Simulation summary

With Stillinger-Weber (force field), we obtain for Cd5ZnS5Se (P3m1) a single-crystal elastic constant C44 of 35.15 GPa, an isotropic Poisson ratio (VRH) of 0.253, a polycrystalline longitudinal sound velocity of 4.888 km s⁻¹, a transverse acoustic velocity v$_T$ in polycrystalline form of 2.811 km s⁻¹ and a θ$_D$ from the mean sound velocity of 320.8 K.

With GLLB-SC, we obtain for B$_2$Se$_3$ (R$\bar{3}$c) an orientationally averaged effective hole mass (harmonic average) of 0.456 m₀.

Calculations on PbSnSSe (P4/mmm) (-1% uniaxial strain along [110]) with LDA yield a lowest zone-center optical phonon frequency (negative if imaginary) of -93.80 1/cm.

With PBE, we obtain for Co$_2$PtPd (Cmmm) (spins ferromagnetic) a near-Fermi-level density of states (DOS, window half-width ≈ 0.4 eV) of 1.234 states/eV per atom, a spin polarization around the Fermi energy of -67.82 % and a largest atomic spin magnetic moment of 1.907 μB.

Calculations on GaAlO$_3$ (Cm) (+1.6% uniaxial strain along [001], other dimensions held) with HSEsol yield a computed VBM–CBM gap of 4.78 eV. In experiments on GaAlO3 (alloy, R-3c), the band gap is 6.45 eV (film, XPS energy-loss onset).

With PBE, we obtain for ZrReS$_2$Te$_2$ (P$\bar{6}$m2) a net spin moment of 0.05 μ_B/atom.

Calculations on ThCr2Si2-type BaPd$_2$As$_2$ with PBEsol (remark: doubtful) yield a longest As bond length in the first coordination shell of 2.726 Å.

With PBEsol, we obtain for SnTiO3 (Amm2) a longest Sn bond length in the first coordination shell of 2.479 Å.